Simulation summary

Calculations on AuAgY<sub>2</sub>Te (space group P-6m2) with DFT-PBEsol yield a ΔH<sub>f</sub> of -0.79 eV/atom. With TM, we obtain for CuAgMg<sub>4</sub> (space group I422) an average DOS within approximately ±0.2 eV of the Fermi level of 0.347 states/eV per atom. With TASK, we obtain for Ga<sub>2</sub>Au<sub>2</sub>SeS<sub>3</sub> (space group Cm) a calculated electronic band gap of 2.35 eV. Calculations on Cu<sub>3</sub>TaTi<sub>4</sub> (space group P4/mmm) with DFT-r2SCAN yield a mean atomic volume of 15.1 Å³ per atom. With PET-OMAD-S (machine-learned potential), we obtain for TiWGe<sub>2</sub> (space group P-6m2) a lowest q = 0 optical phonon frequency ν<sub>opt</sub> (minus sign if imaginary) of 140.8 cm^-1. Calculations on ScGdO<sub>2</sub> (space group R-3m) (at 4 GPa) with DFT-PBEsol yield a unit-cell edge length a of 3.549 Å, a unit-cell parameter c of 18.07 Å, a theoretical density of 5.920 g/cc, a mean nearest-neighbour (NN) spacing of 2.055 Å, a min. Gd–1NN distance of 2.296 Å and a first-shell Gd bond distance (max.) of 2.296 Å. With DFT-PBEsol, we obtain for CuIrMg<sub>4</sub> (space group I422) a product of resistivity and electron mean free path in the ab plane of 39.35 10⁻¹⁶ Ω m², an out-of-plane (c-axis) ρλ product of 35.97 10⁻¹⁶ Ω m², a Poisson's ratio ν<sub>H</sub> in the Hill approximation of 0.271, an isotropic aggregate V<sub>P</sub> of 4.750 km/s, a polycrystalline transverse sound velocity of 2.663 km/s and a Debye temperature from elastic wave velocities of 337.5 K. With GW (G0W0@r2SCAN), we obtain for AuRb<sub>2</sub>Cs<sub>2</sub>I<sub>3</sub> (space group Cmmm) a calculated electronic band gap of 5.52 eV. With WC, we obtain for BaKSb (space group F-43m) a lowest q = 0 optical phonon frequency ν<sub>opt</sub> (minus sign if imaginary) of 94.61 cm^-1. With DFT-PBEsol, we obtain for Mo2Ru4AgAl (space group R-3m) (uniaxial strain ∥ [0001]: -2.4%) (remark: without LO-TO splitting) an ω<sub>max</sub>(Γ) of 391 cm^-1. With DFT-HSE06, we obtain for Ni<sub>5</sub>Ti (space group Cmmm) a ΔH<sub>f</sub> of -0.17 eV/atom. Calculations on WRb<sub>2</sub>OCl<sub>5</sub> (space group I4mm) (+0.75% uniaxial strain along [001]) with PET-OMat-S (machine-learned potential) yield a lowest q = 0 optical phonon frequency ν<sub>opt</sub> (minus sign if imaginary) of -32.67 cm^-1. With DFT-HSE06, we obtain for Pb<sub>3</sub>BaS<sub>4</sub> (space group Cmmm) (+0.8% uniaxial strain along [010]) a calculated electronic band gap of 1.40 eV. With DFT-PBEsol, we obtain for Te2SeSO8 (space group Cm) (+2% biaxial strain in the (010) plane) a total energy per atom referenced to zero strain of 1.953 meV atom⁻¹ and a direction-averaged in-plane stress σ<sub>ip</sub> (positive for tension) of 0.969 GPa. With DFT-PBEsol, we obtain for GaZnAgSr (space group R3m) a lowest q = 0 optical phonon frequency ν<sub>opt</sub> (minus sign if imaginary) of 52.28 cm^-1, an ab-plane electron-phonon resistivity at 300 K of 22.23 uOhm cm, a ρ<sub>ph</sub>(300 K) along c of 83.11 uOhm cm, an e-ph coupling constant of 0.617 and an electron mean free path at 300 K of 5.352 nm. Calculations on Al<sub>3</sub>ZnY<sub>4</sub> (space group P4/mmm) with DFT-HSE06 yield a calculated electronic band gap of 0.00 eV. Calculations on Hf<sub>3</sub>Ru<sub>4</sub>Si (space group Im-3m) with DFT-r2SCAN yield an average DOS within approximately ±0.4 eV of the Fermi level of 0.135 states/eV per atom, a G<sub>H</sub> of 119.2 GPa, a VRH Young's modulus of 304.2 GPa, a Γ-point frequency of the computational cell's topmost phonon branch of 237.9 cm^-1, a mixing energy relative to RuSi and RuHf in the Pm-3m structure of -7.450 meV atom⁻¹ and a Poisson's ratio ν<sub>H</sub> in the Hill approximation of 0.276. With DFT (LDA), we obtain for HgCd<sub>3</sub>Te<sub>4</sub> (space group Pmm2) a mean atomic volume of 32.7 Å³ per atom. Calculations on Al<sub>2</sub>InNAs<sub>2</sub> (space group I-4m2) (+2% biaxial strain in the (001) plane) with SevenNet-0 (machine-learned potential) yield a total energy per atom referenced to zero strain of 4.068 meV atom⁻¹ and a direction-averaged in-plane stress σ<sub>ip</sub> (positive for tension) of 1.823 GPa. Calculations on Au<sub>3</sub>K<sub>3</sub>H<sub>4</sub>F<sub>2</sub> (space group Cm) with DFT-PBEsol yield a theoretical density of 4.943 g/cc, a mean nearest-neighbour (NN) spacing of 1.906 Å, a unit-cell edge length a of 7.578 Å, a unit-cell parameter b of 12.38 Å, a unit-cell parameter c of 5.958 Å and an angle between the a and c axes of the conventional cell of 115.6 degrees. Calculations on AlIn<sub>5</sub>As<sub>3</sub>P<sub>3</sub> (space group P3m1) with PET-MAD-S 1.6 (machine-learned potential) yield a G<sub>H</sub> of 29.02 GPa, a VRH Young's modulus of 75.37 GPa, an elastic constant C<sub>11</sub> of 105.6 GPa, an elastic constant C<sub>12</sub> of 43.33 GPa, an elastic constant C<sub>13</sub> of 35.89 GPa and an elastic constant C<sub>33</sub> of 120.0 GPa. Calculations on ScZn2Al (space group P4/mmm) with optB86b-vdW yield a mean atomic volume of 16.6 Å³ per atom. Calculations on SC16 GaAs (space group Pa-3) (+2% uniaxial strain along [001]) with DFT-r2SCAN yield a lowest q = 0 optical phonon frequency ν<sub>opt</sub> (minus sign if imaginary) of 71.02 cm^-1. Calculations on Cu<sub>2</sub>MgO<sub>3</sub> (space group Pmmn) with DFT (LDA) yield a mean atomic volume of 9.8 Å³ per atom. Measurements on Cu2MgO3 (Pmmn) find a volume of 9.94 Å³/atom (diffraction).